[r2SCAN] RhFe2Si in P42/mmc, tetragonal: lead of parallel spins with both orders on one structure = 145.9 meV per magnetic atom, change of the lead of parallel spins for each 1% more volume = -2.14 meV per magnetic atom, excess volume of parallel spins over the opposed order = -0.68 %, size of the moments with parallel spins over that in the opposed order = 1.03
[r2SCAN] NaLuS2 (sodium lutetium sulfide) in P-3m1, trigonal: bulk modulus = 51 GPa
[r2SCAN] La3V2N6 in I4/mmm, no spin: volume = 14 Å³/atom [measured: La3V2N6 (I4/mmm): volume = 14.01 Å³/atom (diffraction)]
[r2SCAN] Ti2AcRbO6 in C2221, orthorhombic: density = 6.28 g/cm³, energy above competing phases = 121 meV/atom, cohesive energy = 6.27 eV/atom
[r2SCAN] Sn2Ni2Y in P4/nmm, tetragonal: magnetic moment = 0.0 μB/atom
[r2SCAN+rVV10] Rh2Al4Cs3F21 in Cmcm, orthorhombic: formation energy = -3.2 eV/atom
[r2SCAN] Pb3Lu in I4/mmm, tetragonal: density = 11.67 g/cm³, energy above competing phases = 55 meV/atom, cohesive energy = 3.40 eV/atom, states at Fermi level = 0.61 per eV per atom
[r2SCAN] PaSe2Cl in P21/m: volume = 29 Å³/atom
[r2SCAN] Be4URbP4 in P4/mmm, tetragonal: shear modulus = 44.6 GPa, Young's modulus = 109 GPa
[r2SCAN] AuLiO2 in Pmmm, orthorhombic: density = 7.90 g/cm³, energy above competing phases = 101 meV/atom, cohesive energy = 3.59 eV/atom
[r2SCAN] VLiO2 in P63mc, hexagonal: formation energy = -2.5 eV/atom
[r2SCAN] CsAgF6 in R-3: density = 4.21 g/cm³, energy above competing phases = -40 meV/atom, cohesive energy = 2.63 eV/atom
[PBE+U] Rb2Mn2O9Se2 in R3m, rhombohedral: magnetic moment = 0.0 μB/atom
[PBE] YCa2Te3 in P63/mcm, hexagonal: formation energy = -1.5 eV/atom
[PBE] Ruddlesden–Popper FeSr2O3F: formation energy = -2.5 eV/atom
[PBE] GaVNb2 in P42/mmc, tetragonal: volume = 16 Å³/atom
[r2SCAN] PbTlCs in Cm, monoclinic, no spin: density = 6.61 g/cm³, cohesive energy = 2.07 eV/atom
[r2SCAN+U] PbFe2V2O8F2 in C2/m: largest atomic moment = 4.02 μB, magnetisation = 0.00 T, lead of parallel spins over the best other order = -10 meV per magnetic atom
[r2SCAN+U] VPuO4 in I41/amd, tetragonal: volume = 14 Å³/atom
[r2SCAN+U] BaPbCo2O6 in P312: volume = 15 Å³/atom
[HSEsol] RhCuRb2Cl6 in Fm-3m, cubic: magnetic moment = 0.0 μB/atom
[HSE06] Cu4LaBaO8 in Immm, orthorhombic: band gap by HSE06 = 0.00 eV
[PBE] ZnV in Pm-3m, cubic: formation energy = 0.2 eV/atom
[HSE06] TlFeS2O8 in P-3, trigonal: calculated least direct gap = 3.39 eV